DFT results

crystal  space group  case  experiment  functional  remark  result
CuAlS2  P3m1  -  CuAlS2 (I-42d): band gap 3.5 eV (optical absorption and thermoreflectance)  HSE06  -  theoretical band gap 0.86 eV
VSeCl  C2/m  -  -  r2SCAN+D3(BJ)  doubtful: it relaxed to a cell whose proportions differ from the given one's by over 8%  net spin moment 0.67 μ_B/atom
ZnPbP2  I-42d  +1% equibiaxial strain in (001)  -  r2SCAN  -  lattice strain perpendicular to the (001) planes -0.972 %
Sr4SSe3  P4/mmm  -  -  SevenNet-l3i5 (machine-learned potential)  without LO-TO splitting  highest-frequency Γ mode without LO–TO splitting 203 1/cm